Calculated properties

Within HSE, the neutral O vacancy in Rb$_3$OI in P6$_3$/mmc (30 atoms per supercell) is found to have a largest atomic spin magnetic moment of 0.002 μ_B. The (100) facet of iridium tin selenide (IrSnSe) in P2$_1$/c (11.8 Å thick film) was studied in HSE, where its calculated min. direct gap equals 0.769 eV. Within r²SCAN+rVV10, yttrium rhodium aluminum germanide (YRhAl$_4$Ge$_2$) in R$\bar{3}$m is found to have an average DOS within approximately ±0.4 eV of the Fermi level of 0.241 states/eV per atom. Within DSH, magnesium cadmium zinc selenide (MgCd$_6$ZnSe$_8$) in P$\bar{4}$2m is found to have a calculated largest spacing between adjacent energy levels near the Fermi level of 2.300 eV and a calculated electronic gap between occupied and empty levels of 2.300 eV. Within r²SCAN+rVV10, Au at the Fe position in cesium iron oxide (Cs$_4$FeO$_3$) in P$\bar{1}$ (1-in-4 replacement) is found to have a total magnetization of the cell of 11 μ_B and a largest atomic spin magnetic moment of 3.295 μ_B. Within HSEsol, the (100) facet of imiterite (Ag$_2$HgS$_2$) in P2$_1$/c (11.6 Å thick film) is found to have an electron affinity of 4.59 eV. Within r²SCAN, Co at the Fe position (next to 8 Ni and 4 Pt) in Fe-Pt-Ni compound Fe$_3$Pt$_2$Ni$_7$ in P$\bar{4}$m2 (8.33% Co doping) is found to have an average DOS within approximately ±0.4 eV of the Fermi level of 0.647 states/eV per atom, a spin polarisation in the vicinity of the Fermi level of -58.96 %, a total magnetization of the cell of 61.33 μ_B and a largest atomic spin magnetic moment of 3.351 μ_B. Within HSE, the (110) surface of TiTa4Mo5 in P4/mmm (6.8 Å film) is found to have a workfunction of 4.80 eV. Experiment gives bulk Sr2V2O7 (P-1) a band gap of 2.97 eV (powder, UV-visible absorption edge). The (110) surface of Sr2V2O7 in C2/m (11.8 Å film) was studied in GGA-PBEsol, where its calculated electronic band gap equals 3.39 eV. Within r²SCAN, Sb at the Ge position in Sr$_3$Ga$_2$GeSi in C2 (1-in-5 replacement) is found to have an energy of substitution of -0.46 eV. the Rb$_2$ZrCl$_4$Br$_2$(101) surface in I4/m (11.9 Å thick film) was studied in DFT-LDA, where its electron affinity equals 3.66 eV. A neutral Sc vacancy in ScRhAu2 in P4/mmm (32-atom cell, from the pure elements) was studied in r²SCAN+SOC (remark: doubtful: it includes the strain energy of another functional's geometry), where its defect formation energy equals 4.02 eV. Within r²SCAN+SOC, I at the S position (2-fold site) in indium aluminum sulfide (InAlS$_2$) in C2/m (1-in-16 replacement) is found to have an average DOS within approximately ±0.4 eV of the Fermi level of 0.053 states/eV per atom. A nanosheet of boron monoselenide in R3m (2L) was studied in r²SCAN, where its electron affinity equals 2.96 eV. Co at the Pd position (next to 12 Pd) in Ca-Pd compound CaPd$_7$ in Fm$\bar{3}$m (1-in-28 replacement) was studied in GGA-PBEsol, where its average DOS within approximately ±0.4 eV of the Fermi level equals 1.107 states/eV per atom and its largest atomic spin magnetic moment equals 2.175 μ_B. The (110) surface of PtNiSb4 in P2/m (12.6 Å film) was studied in GGA-PBEsol, where its workfunction equals 4.67 eV.